DFT results

Te₇O₁₂F₄ [C2/c]
functional: r2SCAN+rVV10
mass per unit volume: 5.57 g/cm3
E_compound − E_competing phases: 35 meV per atom
E_coh per atom: 3.76 eV atom⁻¹

ZrTi₂O₆ [P4₂/mnm]
functional: DFT-r2SCAN
E_form: -3.41 eV atom⁻¹

CdZnAs₄ [F222]
functional: r2SCAN+rVV10
E_form: -0.14 eV atom⁻¹

β-Li₂ZrCl₆ [C2/m]
functional: r2SCAN+rVV10
remark: without LO-TO splitting
highest-frequency Γ mode without LO–TO splitting: 351 cm⁻¹

LuCuTe₂ [P2/m]
functional: r2SCAN+rVV10
total magnetic moment per atom: 0.00 Bohr magnetons per atom

AlBr₂F [Immm]
functional: r2SCAN+rVV10
mass per unit volume: 4.10 g/cm3
E_compound − E_competing phases: 48 meV per atom
E_coh per atom: 3.97 eV atom⁻¹

GdCo₂NiB₂ [Cmmm]
functional: a learned potential, harmonic, on a structure that the potential relaxed and DFT didn't
minimum optical mode frequency at Γ from a machine-learning force field (MLFF, imaginary modes negative): 136 cm⁻¹
ML-potential frequency of the top Gamma-point phonon excluding the LO shift: 577 cm⁻¹
lowest vibrational wavenumber among modes that double the unit cell (machine-learned force field, negative when imaginary): 52 cm⁻¹
largest imaginary phonon frequency from a machine-learning potential (given as negative, 0 if none): 0 cm⁻¹
highest phonon frequency from a machine-learned interatomic potential: 640 cm⁻¹
average phonon frequency from a machine-learning interatomic potential: 284 cm⁻¹

Li₃AlP₂ [P4̄m2]
functional: r2SCAN+rVV10
mass per unit volume: 2.00 g/cm3
E_coh per atom: 3.21 eV atom⁻¹
observed: Li3AlP2 (orthorhombic): density 1.866 g/cm³ (X-ray density)

Hg₃ZnTe₄ [I4̄2m]
functional: r2SCAN+rVV10
E_form: -0.10 eV atom⁻¹

AgLaTe2 [P21/c], temperature: 300
functional: Boltzmann equation in PET-OMat, on a structure that the potential relaxed and DFT didn't
κ_C/(κ_P + κ_C) at 300 K (phonon BTE, ML potential): 26 %
four-phonon scattering fraction for heat-carrying phonons at 300 K (BTE, MLIP): 14 %
mean free path above which phonons carry half of the heat at 300 K (Boltzmann transport, machine-learned potential): 16.8 nm

CsBiF₆ [R3̄]
functional: DFT-r2SCAN
total magnetic moment per atom: 0.00 Bohr magnetons per atom

CuZn₂GaS₄ [I4̄]
functional: DFT-r2SCAN
mean atomic volume: 19.1 Å^3/atom
observed: CuZn2GaS4 (I-42m): volume 19.03 Å³/atom (299 K, diffraction)

BaAl(BO₃)F₂ [P6₃/m]
functional: DFT-r2SCAN
mass per unit volume: 4.47 g/cm3
E_compound − E_competing phases: -21 meV per atom
E_coh per atom: 6.21 eV atom⁻¹

La₂MgO₄ [Cmce]
functional: DFT-r2SCAN
mass per unit volume: 6.32 g/cm3
E_compound − E_competing phases: 35 meV per atom
E_coh per atom: 6.44 eV atom⁻¹

LaPtSn [P6̄2m]
functional: DFT-r2SCAN
total magnetic moment per atom: 0.00 Bohr magnetons per atom

ZnTi₃N₂ [P6₃/mmc]
functional: DFT-r2SCAN
calculated energy gap: 0.00 eV

CaLa₃Bi₃Te [Pm3̄m], spin polarisation off
functional: DFT-r2SCAN
E_form: -1.38 eV atom⁻¹

ferroelectric LiTaO₃ [R3c]
functional: DD-r2SCANH with spin-orbit coupling
bandgap difference (lowest direct − fundamental, DD-r2SCANH): 0.02 eV

ScZrPCl₂ [P3m1]
functional: r2SCAN+rVV10, for the best-conducting or the mean polarisation
lowest plasmon energy ħω_p (highest-conductivity or averaged polarization): 20.22 eV

Pb₂SbTe [R3̄m]
functional: DFT-r2SCAN
solar absorption efficiency of a flat surface: 32 %
localized surface plasmon resonance quality factor −ε_1/ε_2 at 300 nm: 2.11
300 nm reflectivity: 74 %
luminous transmittance in daylight (10 nm film): 10 %
300 nm reflectivity contrast between light polarizations: 1 points

Zr₄CuGe [I422]
functional: linear response in PBEsol
λ: 0.69

ilmenite-type LiNbO3 [R-3]
functional: DFT-r2SCAN
mass per unit volume: 4.41 g/cm3
E_compound − E_competing phases: 31 meV per atom
E_coh per atom: 6.07 eV atom⁻¹
observed: LiNbO3 (trigonal 3m, R3c): density 4.64 g/cm³ (single crystal)

Tl₂HgGeTe₄ [I4̄2m]
functional: DFT-HSE06
calculated energy gap: 0.41 eV

K₂Zr(PO₄)₂ [P3̄]
functional: DFT-r2SCAN
remark: without LO-TO splitting
highest-frequency Γ mode without LO–TO splitting: 1186 cm⁻¹

KTlCl2 [P4/nmm]
functional: the Bethe-Salpeter equation (on r2SCAN's bands)
Bethe-Salpeter binding energy E_b of the first singlet exciton: 0.642 eV
first bright exciton energy above S_1: 12 meV
total oscillator strength of the lowest bright exciton: 2.34 per nm³
f_osc (first bright exciton, optimal polarization): 3.5 per nm³
exciton singlet–triplet splitting: 198.2 meV

K₂PtC₆Sb₂ [P3̄m1]
functional: DFT-r2SCAN
mass per unit volume: 4.79 g/cm3
E_compound − E_competing phases: 19 meV per atom
E_coh per atom: 5.54 eV atom⁻¹
total density of states (TDOS) at E_F: 0.32 per eV per atom

NaSnN [P6₃mc]
functional: DFT-r2SCAN
clamped-ion permittivity ε_∞ computed with the r2SCAN functional: 7.51

Au3TlBi2 [P-6m2]
functional: DFT-r2SCAN
mean atomic volume: 25.9 Å^3/atom

perovskite KZnF₃
functional: r2SCAN+rVV10
mass per unit volume: 4.10 g/cm3
E_compound − E_competing phases: -25 meV per atom
E_coh per atom: 3.93 eV atom⁻¹
observed: density 4.02 g/cm³ (perovskite)

SrCd₃O₄ [Cmmm]
functional: DFT-r2SCAN
mean atomic volume: 13.9 Å^3/atom

KNa [P6₃/mmc]
functional: DFT-r2SCAN
E_form: 0.01 eV atom⁻¹

GaTeBr₃Cl₄ [Cm]
functional: r2SCAN+D4
mean atomic volume: 34.1 Å^3/atom